Computed values

Q: What does DFT-PBE give for RuV2NbO8 [Cm, no. 8] (+0.75% uniaxial strain along [001])?
A: The total magnetic moment per atom is 0.09 Bohr magnetons per atom.

Task: estimate the DFT-PBE result for Heusler FeCo2Ge [Fm-3m].
Answer: total magnetic moment per atom 1.40 Bohr magnetons per atom
Experiment gives it a saturation moment per atom of 1.425 μB (full-Heusler).

Q: What does DFT-PBE give for Mn6PbCSn3 [P63/mmc, no. 194]?
A: The total magnetic moment per atom is 1.10 Bohr magnetons per atom.

Q: What does WC give for Fe2Cu2InAl [P-6m2, no. 187] (at 5 GPa)?
A: The total magnetic moment per atom is 0.71 Bohr magnetons per atom.

Q: What does DFT-PBEsol give for FePt4Co3 [P-4m2] (+0.75% biaxial strain in the (001) plane)?
A: The total magnetic moment per atom is 1.15 Bohr magnetons per atom.

Q: What does DFT-r2SCAN give for Ba5V2SbO10 [Cm, no. 8]?
A: The total magnetic moment per atom is 0.17 Bohr magnetons per atom.

Task: estimate the DFT-PBE result for SrMgDySbO6 [F-43m, no. 216].
Answer: total magnetic moment per atom 0.51 Bohr magnetons per atom

Q: What does DFT-PBEsol give for C36 TiCo2 (+1% uniaxial strain along [0001])?
A: The total magnetic moment per atom is 0.17 Bohr magnetons per atom.